Computed values

With r2SCAN+SOC, we obtain for orthorhombic Nb₃WMo₂(001) surface [Imma, no. 74] (d_slab = 20.3 Å) a theoretical band gap of 0.00 eV.
With hybrid DFT (HSE06), we obtain for hexagonal Sr₂Hg₃Al [P6̄m2, no. 187] a theoretical band gap of 0.00 eV.
Calculations on tetragonal InAl₄PSb₄(100) surface [I4̄, no. 82] (d_slab = 14.4 Å) with hybrid DFT (HSE06) yield a theoretical band gap of 0.92 eV.
Calculations on tetragonal NiAg₂Al₄(100) surface [I4mm, no. 107] (d_slab = 4.3 Å) with HSEsol yield a theoretical band gap of 0.00 eV.
Calculations on trigonal PbMn₂O₆ [P3̄1m, no. 162] with DFT-PBEsol (remark: not the ground state) yield a theoretical band gap of 0.00 eV.
With HISS, we obtain for rhombohedral SrMg₂Rh(112̄0) surface [R3m, no. 160] (d_slab = 4.6 Å) a theoretical band gap of 0.00 eV.
With hybrid DFT (HSE06), we obtain for monoclinic CsThS₂F(010) surface [P2₁/m, no. 11] (d_slab = 8.4 Å) a theoretical band gap of 3.44 eV.
With HISS+SOC, we obtain for perovskite SrHfS3 [Pnma] a theoretical band gap of 2.67 eV.
With DFT (LDA), we obtain for trigonal MgBeSe₂(112̄0) surface [P3m1, no. 156] (d_slab = 11.6 Å) a theoretical band gap of 2.78 eV.
Calculations on rhombohedral Co₃Sn₄ [R3̄m, no. 166] with r2SCAN+rVV10 yield a theoretical band gap of 0.00 eV.
Calculations on Al3Ga3S6TeSe2 [Cm] with DFT (r2SCAN) yield a theoretical band gap of 1.09 eV.
Calculations on cubic NiAl₁₂(001) surface [Im3̄, no. 204] (d_slab = 7.5 Å) with DFT-PBEsol yield a theoretical band gap of 0.00 eV.
Calculations on 1T-PtTe₂ with DFT-PBEsol yield a theoretical band gap of 0.00 eV. When PtTe2 (layered 1T, P-3m1) is measured, the band gap is 0.5 eV (monolayer, scanning tunneling spectroscopy).
Calculations on tetragonal CoPtPdNi [I4̄m2, no. 119] with SOGGA yield a theoretical band gap of 0.00 eV.
Calculations on orthorhombic Ru₂CuAl₃(001) surface [Pmma, no. 51] (d_slab = 12.6 Å) with DFT (LDA) yield a theoretical band gap of 0.00 eV.
With rev-vdW-DF2, we obtain for a (112̄0) thin film of SrAlSiH (around 8 angstroms thick, outermost hydrogen swapped out for fluorine) a theoretical band gap of 0.83 eV.
With SCAN+rVV10, we obtain for tetragonal Zr₄NiZn₃ [P4/mmm, no. 123] a theoretical band gap of 0.00 eV.
Calculations on ZrNbI6 [C2/m] with HSE06+D3(BJ) yield a theoretical band gap of 0.00 eV.
Calculations on monoclinic GaNbO₄ [P2/c, no. 13] with r2SCAN+D3(BJ)-ATM yield a theoretical band gap of 3.61 eV.
Calculations on a (11-20) film of CsPtF6 (about 8 Å thick (on the ordered crystal's own axes), with Cl for the outermost F) with hybrid DFT (HSE06) yield a theoretical band gap of 0.00 eV.
With N12-SX, we obtain for the (100) surface of Cs2MgCl4 [I4/mmm] (10.1 Å film) a theoretical band gap of 5.27 eV.
With rVV10, we obtain for trigonal ScAgP₂Se₆ [P3̄1c, no. 163] a theoretical band gap of 1.41 eV.
With hybrid DFT (HSE06), we obtain for Mn4CuS8 [F-43m] (remark: not the ground state) a theoretical band gap of 0.00 eV.
With r2SCAN+D3(BJ)+SOC, we obtain for monoclinic Cd₄HgSeTe₄ [Cm, no. 8] a theoretical band gap of 0.15 eV.
With hybrid DFT (HSE06), we obtain for orthorhombic MgZnSe₂(100) surface [Pmn2₁, no. 31] (d_slab = 6.1 Å) a theoretical band gap of 3.29 eV.
Calculations on tetragonal HfTa₂Ge₂ [P4/mbm, no. 127] with r2SCAN+SOC yield a theoretical band gap of 0.00 eV.
With HSEsol+SOC, we obtain for hexagonal NbAu₂(101̄0) surface [P6/mmm, no. 191] (d_slab = 12.0 Å) a theoretical band gap of 0.00 eV.
Calculations on tetragonal LaRu₂GeP(100) surface [I4mm, no. 107] (d_slab = 6.2 Å) with hybrid DFT (HSE06) yield a theoretical band gap of 0.00 eV.
Calculations on trigonal CsGeBiBr₆(112̄0) surface [P312, no. 149] (d_slab = 14.5 Å) with DFT-PBEsol yield a theoretical band gap of 2.72 eV.
Calculations on monoclinic Ba₂V₂O₇ [C2/m, no. 12] with DFT (LDA) yield a theoretical band gap of 3.34 eV. Experiment gives Ba2V2O7 (P-1) a band gap of 3.09 eV (powder, UV-visible absorption edge).
Calculations on monoclinic Ga₂SSe₂(010) surface [Cm, no. 8] (d_slab = 7.5 Å) with HSE12s yield a theoretical band gap of 3.17 eV.
With BEEF-vdW, we obtain for the (110) surface of RuPt [P4/nmm] (5.7 Å film) a theoretical band gap of 0.00 eV.